Within optB86b-vdW, ordered W0.6Mo0.4C (space group P-6m2) is found to have a computed bandgap of 0.00 eV.

Within HSE06+D3(BJ), BaBi2O4 (space group C2/m) (4.5 GPa) (remark: without LO-TO splitting) is found to have a maximum zone-center phonon frequency (no LO-TO splitting) of 694 cm-1.

Within DFT-HSE06, ScGaN2 (space group P3m1) (-3% uniaxial strain along [1-100]) is found to have a computed bandgap of 3.43 eV.

TaIr3 (space group P63/mmc) was studied in DFT (LDA), where its volume per atom equals 14.5 Å3/atom. In experiments on TaIr3 (Pm-3m), the volume is 14.67 Å³/atom (diffraction).